DFT results

Within SevenNet-0 (machine-learned potential), trigonal AlAuTe₂ (space group P3m1) is found to have a volume per atom of 31 Å³/atom.
Within LDA, γ′-Fe₄C (antiferromagnetic order between adjacent (111) planes) (remark: doubtful: it includes the strain energy of another functional's geometry) is found to have an E − E_FM (reference started ferromagnetic) of 98.08 meV per Fe atom.
Within PBE, hexagonal Li₃P (space group P6₃/mmc) (biaxially strained by +0.5% in the (11-20) plane) is found to have a (11-20) out-of-plane strain of -0.143 %.
Within PBE, orthorhombic NiCo₂Cu (space group Pmm2) (shear strain of +2.25% between the [100] and [001] directions) is found to have a ⟨d_NN⟩ of 2.461 angstrom, a minimum first-shell distance around Ni of 2.467 angstrom and a largest Ni–ligand distance in the first coordination shell of 2.520 angstrom.
Cu (under uniaxial strain of +1.6% in the [110] direction) was studied in PBE, where its mean density of states in a window of roughly ±0.2 eV centred on E_F equals 0.297 states/eV per atom, its Fermi velocity averaged over the Fermi surface equals 10.91 10⁵ m/s, its E(ε) − E(0) equals 1.086 meV per atom and its uniaxial stress (+ tensile, − compressive) equals 1.633 GPa.
Within PBEsol, orthorhombic PbSnO₃ (space group Amm2) is found to have a theoretical electronic band gap of 1.2 eV. In experiments on PbSnO3 (Fd-3m), the band gap is 2.8 eV (powder, UV-vis diffuse reflectance).
Within r2SCAN+rVV10, a sheet of GeSe (-1.5% biaxial strain in its plane) is found to have an electron affinity of 3.3 eV.
trigonal PbGe₂Te₃ (space group P-3m1) was studied in WC, where its harmonic average of the effective mass of holes over crystal directions equals 0.080 m₀.